DFT results

Task: estimate the PBEsol result for RuIr4Co3 (P2).
Answer: ΔEf 0.06 eV per atom

As measured, BaTe (Fm-3m) has a volume of 42.62 Å³/atom (diffraction).
Task: estimate the MACE-MPA-0 (machine-learned potential) result for NaCl-type BaTe.
Answer: atomic volume 44.4 A^3/atom

Task: estimate the PBEsol result for Co3Zn2 (R-3m, no. 166) (no spin).
Answer: average DOS within approximately ±0.4 eV of the Fermi level 1.560 states/eV per atom

Q: What does MEAM (force field) give for CrCo3 (R-3m, no. 166) (remark: without LO-TO splitting)?
A: The ω_max(Γ) is 249 cm-1.

Task: estimate the GW (G₀W₀@PBE) result for CsRbCl2 (P-3m1, no. 164) (+2% biaxial strain in the (0001) plane).
Answer: calculated direct band gap 7.610 eV

Task: estimate the r²SCAN result for CaAgCoAs2 (I-4m2, no. 119).
Answer: average DOS within approximately ±0.4 eV of the Fermi level 0.458 states/eV per atom and largest atomic spin magnetic moment 1.729 μB

Q: What does r²SCAN give for GeTiN2 (R-3m, no. 166) (on the lattice of SnTiN2) (remark: doubtful)?
A: The average DOS within approximately ±0.2 eV of the Fermi level is 0.086 states/eV per atom.

Q: What does LDA give for Sn2OF2 (C2/m) (-2.25% uniaxial strain along [001], other dimensions held) (remark: doubtful: the k-points may have missed a band edge, or a crossing of bands)?
A: The hole eff. mass (directional harmonic avg.) is 0.825 m_e.

Task: estimate the PBEsol result for Mg2AsCl (R3m).
Answer: ΔEf -0.80 eV per atom

Q: What does SevenNet-l3i5 (machine-learned potential) give for WMoCuAl5 (P4/mmm)?
A: The atomic volume is 14.7 A^3/atom.

Task: estimate the PET-OMat-S (machine-learned potential) result for Pd4GeSi3 (Pm).
Answer: Voigt–Reuss–Hill shear modulus 48.35 GPa and Hill-averaged Young's modulus 129.8 GPa

Q: What does LDA give for TaNbAl4 (P2)?
A: The calculated band gap is 0.00 eV.

Q: What does HSE06@PBE give for Li2PbGeSe4 (I-4, no. 82)?
A: The calculated direct band gap is 1.856 eV.

Task: estimate the PBEsol result for WC-type NbN (P-6m2) (on the lattice of WN).
Answer: minimum optical phonon frequency ω_min at the Γ point (imaginary modes negative) 562.7 cm-1

Task: estimate the PBE result for SnGe (P6_3/mmc, no. 194).
Answer: calculated band gap 0.00 eV

Q: What does r²SCAN give for GaYO3 (R-3c, no. 167) (remark: doubtful: it includes the strain energy of another functional's geometry)?
A: The ΔEf is -2.98 eV per atom.

Q: What does LAK give for TiCo2Al2 (I4/mmm, no. 139)?
A: The calculated band gap is 0.00 eV.

Task: estimate the HSE06 result for a sheet of SnPtS4.
Answer: electron affinity (EA) 4.62 eV

In the lab, unstrained Y2O2S (P-3m1) shows a = 3.79, c = 6.596 Å. In the lab, unstrained Y2O2S (hexagonal, P-3m1) shows a density of 4.89 g/cm³.
Q: What does PBE give for hexagonal Y2O2S (P-3m1) (+1% biaxial strain in the (11-20) plane)?
A: The lattice constant a is 3.826 Å, the lattice constant c is 6.685 Å, the theoretical density is 4.782 g cm⁻³, the mean nearest-neighbour distance is 2.396 Å, the minimum distance from S to its nearest neighbors is 2.894 Å and the maximum first-shell S–neighbour separation r_max is 2.917 Å.

Task: estimate the MACE-MPA-0+D3(BJ) (machine-learned potential) result for TiZrO4 (I4_1/a, no. 88).
Answer: ΔE (vs. R-3m phase) -150.3 meV per atom

Experiment gives NiMn (Pm-3m) at ambient pressure a volume of 13.23 Å³/atom (diffraction).
Task: estimate the PET-OMat-S (machine-learned potential) result for CsCl-type NiMn (at 10 GPa).
Answer: atomic volume 11.9 A^3/atom

Q: What does PBE+U give for Mn3B2TiO8 (Pmc2_1, no. 26)?
A: The lattice constant a is 3.232 Å, the cell parameter along the b axis is 9.640 Å and the lattice constant c is 9.758 Å.

Task: estimate the PBE result for Hf3Zr2S10 (C2/m) (+2% uniaxial strain along [010], other dimensions held) (remark: doubtful).
Answer: electron effective mass m* 0.61 m_e

Task: estimate the EAM (force field) result for L10 NiFe (P4/mmm) (+1% uniaxial strain along [100]).
Answer: ΔE vs. the undeformed cell 0.695 meV per atom and uniaxial tensile stress (negative in compression) 2.086 GPa

Q: What does PBEsol give for PtCd2Zn (P4/mmm, no. 123) (-2% uniaxial strain along [001])?
A: The average DOS within approximately ±0.2 eV of the Fermi level is 0.341 states/eV per atom and the Fermi velocity averaged over the Fermi surface is 9.700 10⁵ m/s.

Q: What does PBE give for YAu2P2 (I4/mmm, no. 139) (on the lattice of YNi2P2)?
A: The mean nearest-neighbour distance is 2.316 Å and the avg. NN distance at the Au site (4 neighbors) is 2.376 Å.

Task: estimate the PET-OMat-S (machine-learned potential) result for TiAuCu2 (P4/mmm, no. 123).
Answer: ΔEf -0.11 eV per atom

Task: estimate the PBEsol result for Y4AlN5 (R-3m, no. 166) (remark: doubtful: the gap is so narrow that the bands may be inverted).
Answer: hole eff. mass (directional harmonic avg.) 0.399 m_e

Q: What does PBEsol give for Pb2ZrTiO6 (Pmm2, no. 25) (+0.5% biaxial strain in the (001) plane)?
A: The atomic volume is 13.6 A^3/atom.

As measured, unstrained AlSb (F-43m) has a static permittivity of 12.04.
Q: What does PBEsol give for wurtzite AlSb (+0.75% biaxial strain in the (0001) plane) (remark: doubtful)?
A: The total (electronic + ionic) dielectric constant is 13.2.

Q: What does PBE give for Mn2STe (Pm, no. 6) (+0.75% uniaxial strain along [100]) (remark: doubtful: the gap is so narrow that the bands may be inverted)?
A: The hole eff. mass (directional harmonic avg.) is 0.512 m_e.

Q: What does PBEsol give for Li7SbO6 (R3, no. 146)?
A: The electron effective mass m* is 0.65 m_e.